cubic VC (space group Fm$\bar{3}$m), at the lattice parameters of TiC by GGA-PBEsol (remark: without LO-TO splitting) -> highest zone-center phonon 432 cm⁻¹
Zn4Se3S (space group Pm-3m) by optB88-vdW -> volume 19.0 Å³ per atom
monoclinic Zn$_2$GeSiN$_4$ (space group Pc), +1.5% isotropic strain within the (001) plane by HSE06@PBE -> calculated band gap 3.95 eV
Au2P3 (space group C2/m), +0.8% uniaxial strain along [010] by GGA-PBEsol -> volume 18.8 Å³ per atom; vs lab value: unstrained Au2P3 (C2/m): volume = 18.77 Å³/atom (diffraction)
hexagonal NbAl$_5$ (space group P6$_3$22) by r²SCAN (remark: doubtful) -> density of states within about 0.4 eV of the Fermi level 0.464 states/eV per atom
rhombohedral LiCuBi$_2$S$_6$ (space group R3), +2.4% isotropic strain within the (0001) plane by GGA-PBEsol -> volume 21.4 Å³ per atom
cubic MoO$_2$ (space group Fm$\bar{3}$m) by SevenNet-0 (machine-learned potential) (remark: doubtful: it includes the strain energy of another functional's geometry) -> energy relative to the Fd-3m structure -374.7 meV/atom
Cd3SSeTe (space group P3m1, #156) by SevenNet-0 (machine-learned potential) (remark: without LO-TO splitting) -> highest zone-center phonon 245 cm⁻¹
rhombohedral TlBiS$_2$ (space group R$\bar{3}$m), +0.75% isotropic strain within the (0001) plane by GGA-PBE -> lattice constant a 4.187 Å, lattice constant c 22.17 Å, density 7.066 g/cm³, mean distance to the nearest neighbour 2.963 Å, shortest distance from Tl to its first shell of neighbours 3.229 Å, longest distance from Tl to its first shell of neighbours 3.229 Å; vs lab value: unstrained TlBiS2 (rhombohedral, R-3m): a = 4.15 Å (hexagonal axes)
Ga2TeS (space group Fmmm) by HSE -> calculated band gap 0.30 eV
CuBr, 2D sheet by HSE -> calculated band gap 3.26 eV
rutile GeO$_2$ (space group P4$_2$/mnm), +0.5% isotropic strain within the (001) plane by PET-MAD-S 1.6 (machine-learned potential) -> energy relative to the unstrained cell 0.544 meV/atom, mean in-plane stress, positive in tension 1.852 GPa
monoclinic CdZn$_2$SeTe$_2$ (space group Cm), +1.2% isotropic strain within the (010) plane by PET-OMat-S (machine-learned potential) -> volume 30.0 Å³ per atom
trigonal AgCuBr$_2$ (space group P3m1), (0001) plane strained biaxially by +1.5%, remaining dimensions unchanged by GGA-PBE -> hole mass (harmonic mean over directions) 0.557 m_e, energy relative to the unstrained cell 2.251 meV/atom, mean in-plane stress, positive in tension 0.925 GPa
GeSi7 (space group Pmm2), at 1 GPa by GGA-PBE -> calculated band gap 0.50 eV
Mg6GeZnSe8 (space group C2/m) by MACE-MPA-0 (machine-learned potential) -> volume 21.0 Å³ per atom
trigonal Ge$_2$V$_3$C$_3$Sn$_2$ (space group P3m1) by GGA-PBE -> density 5.587 g/cm³, mean distance to the nearest neighbour 2.116 Å, lattice constant a 3.398 Å, lattice constant c 16.98 Å, mean distance from the V site to its first shell of neighbours 2.070 Å
tetragonal ordered AuCl$_{0.5}$I$_{0.5}$ (space group P4mm) by PBE+D3(BJ) (remark: without LO-TO splitting) -> highest zone-center phonon 180 cm⁻¹
Cs2IBr (space group Fm-3m), -0.8% biaxial strain in the (001) plane by GGA-PBEsol -> calculated smallest direct gap 4.143 eV
tetragonal Na$_3$NbO$_8$ (space group I$\bar{4}$2m) by LDA -> electron effective mass 1.61 electron masses
trigonal NbW$_2$MoS$_8$ (space group P3m1), (0001) plane strained biaxially by +2%, remaining dimensions unchanged by PBE+D3(BJ) -> mean distance to the nearest neighbour 2.434 Å, shortest distance from S to its first shell of neighbours 2.422 Å, longest distance from S to its first shell of neighbours 2.455 Å
trigonal In$_2$AlP$_2$As (space group P3m1) by SevenNet-0 (machine-learned potential) -> shear modulus (Hill average) 26.52 GPa, Young's modulus (Hill average) 69.23 GPa, elastic constant C11 98.54 GPa, elastic constant C12 39.85 GPa, elastic constant C13 36.77 GPa, elastic constant C33 109.0 GPa
TaWC2 (space group Pmm2), +1% biaxial strain in the (001) plane by GGA-PBE -> density of states within about 0.2 eV of the Fermi level 0.636 states/eV per atom, mean Fermi velocity 3.607 10⁵ m/s, energy relative to the unstrained cell 4.843 meV/atom, mean in-plane stress, positive in tension 6.948 GPa
Ba2SrCaTi4O12 (space group I4/mmm), +1% biaxial strain in the (110) plane by LDA -> strain normal to the (110) plane -0.717 %